Task: estimate the rVV10 result for Nb2W2O11 (space group R-3m, no. 166).
Answer: average volume per atom 16 Å³/atom

Q: What does r2SCAN+rVV10 give for NbHfCN (space group R3m, no. 160)?
A: The average volume per atom is 11 Å³/atom.

Task: estimate the DFT (LDA) result for tetragonal Cu2HgI4 (+3% axial strain in the [001] direction).
Answer: average volume per atom 31 Å³/atom
In the lab, unstrained Cu2HgI4 (I-42m) shows a volume of 32.45 Å³/atom (diffraction).

Task: estimate the DFT (r2SCAN) result for AgAl3As2Te2 (space group P-4m2) (+0.8% biaxial strain in the (100) plane).
Answer: average volume per atom 27 Å³/atom

Task: estimate the DFT-PBEsol result for MoSi2C3 (space group Imm2, no. 44).
Answer: average volume per atom 11 Å³/atom

Task: estimate the DFT (r2SCAN) result for MnPtF6 (space group R-3, no. 148) (+1% axial strain in the [11-20] direction).
Answer: average volume per atom 13 Å³/atom
In experiments on unstrained MnPtF6 (R-3), the volume is 13.30 Å³/atom (diffraction).

Task: estimate the DFT-PBEsol result for AuMgBi (space group R-3m, no. 166).
Answer: average volume per atom 25 Å³/atom

Q: What does DFT-PBEsol give for HfW2C2 (space group C2/m, no. 12)?
A: The average volume per atom is 12 Å³/atom.